| Crystal | Space group | System | measured | Method | Remark | Result |
|---|---|---|---|---|---|---|
| B5Al3PSb7 | Pmm2 | -2.4% strain along [100], no Poisson relaxation | - | hybrid DFT (HSE06) | - | calculated VBM–CBM gap 0.00 eV |
| Co2B | I4/mcm | without spin polarization | Co2B (I4/mcm): a = 5.006 Å (295 K, powder XRD), density 8100 kg/m³ | DFT-PBEsol | - | length of lattice vector a 4.918 Å; c-axis length 4.094 Å; density ρ 8.630 g cm⁻³; average nearest-neighbour interatomic distance 2.085 Å |
| Fe9Al8In4 | P1 | - | - | DFT-PBEsol | - | DOS within ~0.4 eV of E_F 0.620 states/eV per atom; near-E_F spin polarization -36.34 %; maximum local spin moment 2.112 μ_B |
| Co2Sn3 | R-3c | - | - | DFT (r2SCAN) | - | density ρ 8.217 g cm⁻³; average nearest-neighbour interatomic distance 2.527 Å; length of lattice vector a 6.187 Å; c-axis length 17.33 Å; shortest interatomic distance involving Sn 2.527 Å |
| Ba3LaAu4 | P4/mmm | - | - | PET-OMat-S (machine-learned potential) | without LO-TO splitting | top zone-centre optical mode 101 1/cm |
| PdSe2 | Fd-3m | - | PdSe2 (Pbca): band gap 0.4 eV (thermal gap) | HSE06+D3(BJ) | - | calculated VBM–CBM gap 0.26 eV |
| Fe3Ni2 | P4/mmm | +1.6% [100] uniaxial strain | unstrained Fe0.6Ni0.4 (alloy, Fm-3m): saturation moment per atom 1.8 μB (experimental value quoted from Swartzendruber et al.) | MGGAC | - | magnetic moment 1.99 μB per atom |
| CdAg3 | Cmcm | - | - | DFT (r2SCAN) | - | E_f -0.03 eV atom⁻¹ |
| Fe5Co6Pb | Immm | on the lattice of Fe5Co6Ga | - | PBEsol+DMFT | - | maximum PM-phase persistent d-shell moment 2.320 μ_B; largest unscreened (instantaneous) d-shell local moment 2.600 μ_B |
| BiSb3P4Se4 | P1 | - | - | rVV10 | doubtful | hole effective mass m_h* harmonically averaged over directions 0.582 m₀ |
| Ga | Pa-3 | - | - | DFT (r2SCAN) | doubtful | DOS within ~0.2 eV of E_F 0.391 states/eV per atom |
| Ti2Au2AlTl | P-4m2 | - | - | DFT (LDA) | - | calculated E_g (direct) 0.531 eV |
| ordered In0.5Al0.5Sb0.25As0.75 | P3m1 | - | - | DFT (r2SCAN) | - | hole effective mass m_h* harmonically averaged over directions 0.173 m₀ |
| La2Ag3Sn6 | I4mm | - | - | DFT (r2SCAN) | - | average volume per atom 26.0 A^3/atom |
| Sc6Sn2As | P-62m | - | - | DFT (r2SCAN) | - | average volume per atom 22.3 A^3/atom |
| Cs2SbF6 | Fm-3m | - | - | AM05 | doubtful: a missing or small moment may come from starting with too little spin, or none | calculated VBM–CBM gap 0.00 eV |